Computed values

Compound  Space group  System  Functional  Remark  Calculated band-gap energy [eV]  observed
Hg3AsS4Cl  P63mc  -  r2SCANh  -  2.33  optical gap = 2.41 eV (taken as an indirect gap, at room temperature, from a Tauc plot of absorption, on a single crystal)
Sr2V3O18Se5  #62  based on the r²SCAN + U crystal structure  LC-ωPBE  -  9.87  -
rock-salt ytterbium monoarsenide  -  -  RPBE  -  0.00  band gap = 0 eV (a metal, no gap)
Ti3O5(OH)2  C2/m  on the r2SCAN+rVV10 structure  DD-RSH-CAM  -  6.41  Ti3O5(OH)2 (layered trititanate, C2/m): band gap = 3.65 eV (nanostructure, UV-vis diffuse reflectance)
brannerite-type MgV2O6  C2/m  -  AM05  it relaxed far from the starting structure  2.52  -
trirutile magnesium ditantalate  -  -  HSE06, corrected for spin-orbit coupling  -  4.46  band gap = 4.28 eV (absorption edge in optical transmission)
monoclinic GaTe  C2/m  on the r2SCAN+rVV10 structure  DD-RSH-CAM with spin-orbit coupling  -  1.83  band gap = 1.65 eV (room-temperature photoluminescence peak)
tantalum(III) chloride  #12  -  MS2  -  0.44  -
NaCl-type cerium mononitride  -  -  revPBE  -  0.00  band gap = 0 eV (a metal, no gap)
2H-MoSe2  P63/mmc  on the r2SCAN+rVV10 structure  an optimally tuned hybrid with spin-orbit coupling  -  1.19  band gap = 1.1 eV (indirect)
Sn3CdCs2Se8  #19  -  DFT-PBEsol  -  1.07  band gap = 2.16 eV (orthorhombic)
PbF2  Fm-3m  -  r2SCANh  -  5.68  band gap = 5.0 eV (CaF2 type, approximate)
Tl6SI4  #128  r2SCAN+rVV10 optimized structure  HISS  -  2.14  band gap = 2.04 eV
cuprous nitride  #221  r2SCAN-optimized structure  r2SCANh  -  0.75  optical gap = 1.92 eV (anti-ReO3, UV-vis absorption)
tetragonal bismuthyl chloride  #129  r2SCAN+rVV10 optimized structure  DD-r2SCANH with spin-orbit coupling  -  3.76  band gap = 3.21 eV (undoped)
pyrite-type platinum diarsenide  -  -  r2SCANh  -  0.76  band gap = 0.8 eV (polycrystal, thermal gap, approximate, sintered sample, from 700-1000 K data, resistivity vs temperature)
spinel mercury thiochromite  -  -  HSE06, corrected for spin-orbit coupling  -  0.98  optical gap = 1.4 eV (spinel, 298 K)
hauerite (manganese disulphide)  #205  -  r2SCANh  -  2.10  band gap = 2.0 eV (approximate value quoted from Zhou et al.)
alpha-SnO  P4/nmm  -  PBE0  -  1.40  band gap = 0.7 eV
CsH2PO4  P21/m  -  B3LYP  -  7.01  -
CeTl2P2S7  #14  r2SCAN+rVV10 optimized structure  TASK  -  0.74  -
zirconium oxide  #137  -  DFT-PBEsol  -  4.00  band gap = 5.8 eV (tetragonal)
SnP2S6  #146  -  r2SCAN0  -  3.17  band gap = 2.3 eV (layered rhombohedral R3, single crystal, UV-Vis-NIR transmission)
KNb3O8  Cmcm  on the r2SCAN structure  PBEsol with ACBN0's U's  -  4.02  optical gap = 3.06 eV (solid-state synthesis, photocatalyst powder)
NaAsS2  #14  -  HSEsol  -  2.06  band gap = 2.23 eV
tetragonal germanium oxide  -  -  DFT-HSE06  -  3.82  band gap = 4.68 eV (rutile)
AgAsSe2  #166  -  r2SCAN0  -  1.06  AgAsSe2 (rocksalt (B1), Fm-3m): band gap = 0.9 eV
rock-salt strontium monotelluride  -  -  PBE0  -  3.13  smallest direct gap = 3.6 eV (optical spectroscopy)
PbO-type ferrous selenide  -  -  PBE0  -  2.37  -
TlHgCl3  Pnma  on the r2SCAN+rVV10 structure  HLE17  -  3.00  band gap = 2.74 eV (single crystal, 292 K, optical absorption edge)
CaB3O3(OH)5·4H2O  P21/c  -  r2SCANh  -  6.58  -
half-Heusler NiYSb  -  -  HSEsol  -  0.45  -